Calculated properties

[HSE06] KGdTe2 (space group No. 166), under uniaxial strain of +1% in the [1-100] direction (remark: doubtful: the differences between the cells may be largely numerical noise or rounding): computed electronic band gap = 1.66 eV
[r²SCAN+D3(BJ)] SnH3Cl (space group No. 36): computed electronic band gap = 4.84 eV
[HSE03] ε-TiO: computed electronic band gap = 0.00 eV
[HSE06] LaPb (space group No. 221): computed electronic band gap = 0.00 eV
[HSE06] PuGe3 (space group No. 221) (remark: not the ground state): computed electronic band gap = 0.00 eV
[r²SCAN] MgB4 (space group No. 62), +1.2% biaxial strain parallel to (001): computed electronic band gap = 0.37 eV
[HSE06+D3] ReMoVSe5Te (space group No. 8), sheared by +5.4% between the [010] and [100] axes (remark: doubtful: the k-points may have missed a band edge, or a crossing of bands): computed electronic band gap = 1.22 eV
[r²SCAN] MnAu8Cu2 (space group No. 12), -1.5% biaxial strain parallel to (100): computed electronic band gap = 0.00 eV
[LDA] CdHg3S4 (space group No. 215), +3% biaxial strain parallel to (110): computed electronic band gap = 0.00 eV
[HSE06] Mn3FeCo2Ni6 (space group No. 25), +2% biaxial strain parallel to (001): computed electronic band gap = 0.00 eV
[MS-PBEl] 211 MAX phase Nb2AlC, under uniaxial strain of +2.4% in the [11-20] direction: computed electronic band gap = 0.00 eV [experiment: unstrained Nb2AlC (MAX phase, P63/mmc): band gap 0 eV (a metal, no gap)]
[RS-DDH] LaYO3 (space group No. 221): computed electronic band gap = 3.64 eV
[HSE06] Li3VO4 (space group No. 13): computed electronic band gap = 3.75 eV [experiment: Li3VO4 (Pmn21): optical gap 3.87 eV (single crystal, UV-visible transmission edge)]
[AM05] PbHg2S3 (space group P3m1), on the lattice of PbCd2S3: computed electronic band gap = 0.71 eV
[SOGGA] Si5Ge3C2 (space group Cm), at 3 GPa: computed electronic band gap = 0.00 eV
[AM05] Rh2NiCuAl4 (space group Amm2), on the lattice of Co2NiCuAl4: computed electronic band gap = 0.00 eV